{"formula": "CdAu3", "sg": "Pm-3m", "xc": "WC", "mean atomic volume [Å³ per atom]": 17.5, "experimental value": "CdAu3 (P4/mmm): volume 17.46 Å³/atom (diffraction)"}
{"formula": "ilmenite-type ZnSnO3", "case": "+1% biaxial strain in the (0001) plane", "xc": "rigid-ion Morse (force field)", "mean atomic volume [Å³ per atom]": 11.4}
{"formula": "VW7N8", "sg": "P3m1", "case": "+1.5% uniaxial strain along [0001]", "xc": "DFT (PBEsol)", "mean atomic volume [Å³ per atom]": 9.9}
{"formula": "SnSiO4", "sg": "P21", "case": "at 7.5 GPa", "xc": "rigid-ion Morse (force field)", "mean atomic volume [Å³ per atom]": 11.0}